| Compound | Symmetry | System | Method | Remark | Result | observed |
|---|---|---|---|---|---|---|
| ZrMo₃N₄ | #164 | - | PET-MAD-S 1.6 (machine-learned potential) | - | atomic volume 10.6 A^3/atom | - |
| MoMn | #65 | +0.5% uniaxial deformation along [100] | DFT-PBEsol | - | magnetic moment per atom 0.67 μ_B/atom | - |
| SnGeSb₂Te₅ | #8 | - | HSE03 | - | calculated E_g 0.00 eV | - |
| LaOs₄Sb₁₂ | #204 | external pressure of 8 GPa | LDA (VWN) | doubtful | average DOS within approximately ±0.4 eV of the Fermi level 0.308 states/eV per atom | - |
| La₂ScAlO₆ | #187 | - | SevenNet-0 (machine-learned potential) | without LO-TO splitting | highest-frequency Γ mode without LO–TO splitting 845 1/cm | - |
| La₂Ni₂I | #187 | under biaxial strain of -1.5% in the (112̄0) plane | MACE-MPA-0 (machine-learned potential) | - | atomic volume 26.3 A^3/atom | - |
| WMoO₆ | #123 | external pressure of 3 GPa | DFT-PBE | - | calculated E_g^dir 0.244 eV | - |
| Al₂NP | #156 | - | DFT (LDA) | doubtful | C44 54.56 GPa; Voigt-Reuss-Hill Poisson ratio ν_VRH 0.278; H_V (empirical estimate) 9.381 GPa; polycrystalline P-wave velocity 8.464 km/s; transverse elastic wave velocity in the polycrystal 4.696 km/s; Θ_D (elastic) 637.5 K | - |
| Ni2SSe | P-6m2 | - | MACE-MPA-0 (machine-learned potential) | - | modulus of rigidity (Hill average) 11.81 GPa; aggregate Young's modulus Y (VRH) 34.30 GPa; C11 142.7 GPa; C12 105.6 GPa; C13 97.26 GPa; C33 193.7 GPa | - |
| CdI2-type HfSe₂ | - | under biaxial strain of +3% in the (0001) plane | optB88-vdW | - | calculated E_g 0.56 eV | unstrained HfSe2 (P-3m1): band gap = 1.13 eV |
| bct Sn | #139 | - | DFT-PBEsol | - | ρ_calc 7.553 g/cm3; average nearest-neighbor distance ⟨d_NN⟩ 3.242 Å; lattice parameter a 3.850 Å; c-axis lattice parameter 3.521 Å; avg. NN distance at the Sn site (6 neighbors) 3.242 Å | a = 3.182, c = 5.831 Å (diffraction); Sn (white tin, I41/amd): density = 7.3 g/cm³ (293 K) |
| InAlN₂ | #156 | - | DFT-PBEsol | doubtful | ε_∞ (isotropic average) 6.625; direction-averaged n(0) 2.574 | - |
| VWO5 | Pmn21 | +1.2% biaxial strain in the (001) plane | LAK | - | largest on-site spin moment 0.957 μB | - |
| TiSiO₄ | #216 | under biaxial strain of +1.5% in the (001) plane | GW (G₀W₀@PBE) | - | calculated E_g 6.79 eV | - |
| cassiterite (SnO₂) | - | under biaxial strain of -1.2% in the (110) plane | DFT-PBEsol | - | atomic volume 11.9 A^3/atom | unstrained SnO2 (P42/mnm): volume = 11.92 Å³/atom (diffraction) |
| Cs₃CoBr₅ | #140 | under biaxial strain of -2% in the (001) plane | rSCAN | - | largest on-site spin moment 2.461 μB | - |